[r²SCAN] tetragonal CaHf₄O₉ (space group I4̄): V/N = 11.8 Å³ per atom
[r²SCAN] tetragonal Zr₆Ta₃Mo₂C₉ (space group I4/mmm), non-spin-polarized: V/N = 12.7 Å³ per atom
[r2SCAN+rVV10] hexagonal ordered GeSe₀.₅S₀.₅ (space group P6₃mc): V/N = 22.4 Å³ per atom
[r²SCAN] cubic ZnSc₂S₄ (space group Fd3̄m): V/N = 20.6 Å³ per atom
[r2SCAN+rVV10] tetragonal CsVOF₃ (space group P42₁2): V/N = 15.8 Å³ per atom; vs measured: CsVOF3 (Pbam): volume 17.16 Å³/atom (150 K, diffraction)
[r²SCAN] tetragonal KNi₄Al₂As₂ (space group I4/mmm): V/N = 16.2 Å³ per atom
[r2SCAN+rVV10] orthorhombic magnesium bromide (space group Ibam), non-spin-polarized: V/N = 31.7 Å³ per atom
[r²SCAN] Y3Mg2TiS8 (space group R-3m): V/N = 23.5 Å³ per atom